First-principles data

TeO2 (space group Fdd2, No. 43) / DD-r²SCANH with spin-orbit coupling / calculated band gap: 5.10 eV [measured: TeO2 (P41212): band gap = 3.58 eV (powder, 295 K, diffuse reflectance)]
LiBeBO3 (space group Cc, No. 9) / HSE / calculated band gap: 8.49 eV
RbMgSF (space group I-4m2, No. 119) / HSE / calculated band gap: 3.71 eV
RbCrSe2 (space group R-3m, No. 166) / HSE / calculated band gap: 1.65 eV